{"compound": "tetragonal BaTiO3", "space_group": "P4mm", "observed": "volume 12.86 Å³/atom (diffraction)", "method": "PBE", "volume [Å³ per atom]": 13.3}
{"compound": "MnNi3Zn4", "space_group": "P4/mmm", "method": "PBE", "remark": "doubtful: it includes the strain energy of another functional's geometry", "formation energy [eV per atom]": -0.15}
{"compound": "kesterite-type Cu2S4SnZn", "observed": "volume 20.02 Å³/atom (293 K, diffraction)", "method": "PBEsol", "volume [Å³ per atom]": 19.4}
{"compound": "Ni2BC", "space_group": "Pmma", "system": "1 + 1 superlattice", "method": "PBEsol", "mean distance from C to its 2 nearest neighbours [Å]": 1.531}
{"compound": "Li2CuHgSb2", "space_group": "P3m1", "system": "4 + 4 superlattice", "method": "PBEsol+D3(BJ)", "density of states within about 0.4 eV of the Fermi level [states/eV per atom]": 0.301}
{"compound": "AsIS", "space_group": "Pnma", "method": "PET-OMat-S+D3(BJ) (machine-learned potential)", "volume [Å³ per atom]": 26.7}
{"compound": "ordered Hf0.5Zr0.5O2", "space_group": "I-4m2", "system": "1/1 superlattice", "method": "PBE", "mean electronic relative permittivity": 4.258}
{"compound": "MoSSe", "system": "atomically thin sheet", "method": "LDA", "calculated smallest direct gap [eV]": 1.675}
{"compound": "B2 LiMg", "method": "PBE+D4", "volume [Å³ per atom]": 19.9}
{"compound": "SnSe2", "system": "sheet, two layers, parallel, Se over Sn", "method": "PBE+D3", "electron affinity [eV]": 5.24}
{"compound": "C", "system": "atomically thin sheet, parallel-stacked bilayer with C in the hollow position", "method": "LDA", "binding energy of the two layers [J/m²]": 0.147}
{"compound": "Ir4NiCu3", "space_group": "P2", "method": "MACE-MPA-0 (machine-learned potential)", "bulk modulus [GPa]": 241}
{"compound": "BiLa4O4Sb", "space_group": "P4/nmm", "system": "2/2 superlattice", "method": "MACE-MPA-0 (machine-learned potential)", "formation energy [eV per atom]": -2.83}
{"compound": "AgAu", "space_group": "P4/mmm", "system": "3/3 superlattice", "method": "PBEsol", "volume [Å³ per atom]": 16.8}
{"compound": "SSeV", "system": "atomically thin sheet", "method": "LDA", "remark": "doubtful", "work function [eV]": 5.68}
{"compound": "In2AlGaO6", "space_group": "R3", "method": "PBE", "lattice constant a [Å]": 5.265, "lattice constant c [Å]": 13.80, "density [g/cm³]": 6.353, "mean distance to the nearest neighbour [Å]": 1.976, "mean distance from In to its 6 nearest neighbours [Å]": 2.209}